Simulation summary

At the PBE level, the (100) surface of AgBiOTe in P4/nmm (6.1 Å thin film) (remark: doubtful: it includes the strain energy of another functional's geometry) shows a surface energy of 0.48 J/m².

At the PBE level, tetragonal ZrO$_2$ (remark: doubtful: it includes the strain energy of another functional's geometry) shows an energy of formation of -3.39 eV per atom. Experimentally, ZrO2 (baddeleyite, P21/c) has a formation enthalpy of -1097.5 kJ/mol (298.15 K).

According to optB88-vdW, the (10-10) surface of NiAs-type PtSn in P63/mmc (3.6 Å film) has a work function of 4.51 eV.

At the r²SCAN level, Pd$_7$Ga$_3$ in C2/m shows a lattice constant a of 13.60 Å, a lattice constant b of 4.075 Å, a lattice constant c of 5.476 Å and a β of the conventional cell of 105.0 °. Experimentally, Pd7Ga3 (C2/m) has a = 13.595, b = 4.055, c = 5.443 Å (powder XRD, on the paper's own axes).

According to HSE06, the (11$\bar{2}$0) surface of ordered Si$_{0.5}$Ge$_{0.25}$Sn$_{0.25}$ in R3m (6.1 Å slab, dangling bonds saturated with H) has an electron affinity of 2.99 eV.

According to MS2, the neutral point defect Ta$_\text{Al}$ (site 2 of 5) in TaWAl$_{10}$ in P312 (36-atom supercell, elemental reference states) (remark: doubtful: it includes the strain energy of another functional's geometry) has a defect formation energy of -0.37 eV.

At the rev-vdW-DF2 level, the (100) surface of Pt2Mo-type VNi2 in Immm (3.7 Å film) (remark: doubtful: it includes the strain energy of another functional's geometry) shows a surface energy of 2.84 J/m².

According to PBE, the (11$\bar{2}$0) surface of ordered GaP$_{0.4}$As$_{0.6}$ in R3m (4.0 Å thin film) has an electron affinity of 3.68 eV.

At the PBE level, the neutral point defect Ge$_\text{Si}$ in ordered Sn$_{0.25}$Ge$_{0.25}$Si$_{0.5}$O$_2$ in C2 (24-atom supercell, elemental reference states) (remark: doubtful: it includes the strain energy of another functional's geometry) shows a defect formation energy of 3.77 eV.

According to MACE-MPA-0 (machine-learned potential), the point defect P$_\text{S}$ (next to 3 Mo) in MoVS$_4$ in P$\bar{6}$m2 (1 of 16 replaced) (remark: doubtful: it includes the strain energy of another functional's geometry) has a substitution energy of 1.33 eV.

According to PBE, the neutral point defect Vac$_\text{Ti}$ (site 1 of 2) in TiIrO$_4$ in Pmmm (24-site supercell) (remark: doubtful) has a density of states within about 0.4 eV of the Fermi level of 0.548 states/eV per atom.

At the LDA level, a neutral C vacancy in TiC in P63/mmc (32-atom cell) shows a density of states within about 0.4 eV of the Fermi level of 0.246 states/eV per atom.

According to PBEsol+D3(BJ), the (0001) surface of InCu$_3$O$_2$ in R$\bar{3}$m (9.7 Å thin film) (remark: doubtful: it includes the strain energy of another functional's geometry) has a surface energy of 0.47 J/m².

At the LDA level, a neutral Mg interstitial in MgTiO3 in P-1 (30-atom cell, from the pure elements) (remark: doubtful: it includes the strain energy of another functional's geometry) shows a defect formation energy of 1.41 eV.

At the PBE level, the point defect As$_\text{Te}$ (site 2 of 5) in Mg$_2$BeCd$_2$Te$_5$ in R3m (6.67% As-doped) (remark: doubtful) shows a net spin moment of the cell of 0.151 μB and a largest spin moment on one atom of 0.025 μB.

According to r²SCAN, the (001) surface of ordered W$_{0.5}$Mo$_{0.5}$ in P2$_1$/m (5.1 Å thin film) has a work function of 4.33 eV.

At the revTPSS level, Hf$_4$CN$_3$ in Pm$\bar{3}$m shows a density of states within about 0.4 eV of the Fermi level of 0.277 states/eV per atom.

According to PBEsol, the neutral point defect Vac$_\text{Cd}$ (next to 4 Se) in Cd$_3$SSe$_2$ in I$\bar{4}$m2 (30-site supercell) (remark: doubtful: the moment doesn't fit the electron count, so bands are partly filled on this k-mesh) has a net spin moment of the cell of 1.249 μB and a largest spin moment on one atom of 0.130 μB.

According to PBEsol, the (11$\bar{2}$0) surface of PbHCl in P6$_3$/mmc (5.9 Å thin film) has a distance between the film's outermost nuclei of 3.771 Å and a shortest distance between two atoms of 1.981 Å.

At the rVV10 level, a freestanding sheet of ordered Hf$_{0.5}$Zr$_{0.5}$S$_{1.5}$Te$_{0.5}$ in Cm (number of layers: 2) shows a density of states within about 0.2 eV of the Fermi level of 0.122 states/eV per atom.

According to PBE, the (100) surface of tetragonal Sr$_2$NiWO$_6$ (11.2 Å thin film) (remark: not the ground state) has an ionization potential of 4.80 eV.

At the PBE+D3(BJ) level, a freestanding sheet of ordered In$_{0.75}$Ga$_{0.25}$Te$_{0.5}$Se$_{0.5}$ in Cm (number of layers: 2) shows a theoretical smallest direct gap of 0.881 eV.

At the PET-OMat-S (machine-learned potential) level, the (001) surface of FeCo$_4$ in Immm (12.6 Å thin film) shows a surface energy of 2.42 J/m².

According to PET-MAD-S 1.6 (machine-learned potential), Cd$_8$Zn$_4$Se$_3$S$_5$Te$_4$ in P1 has a bulk modulus of 51 GPa.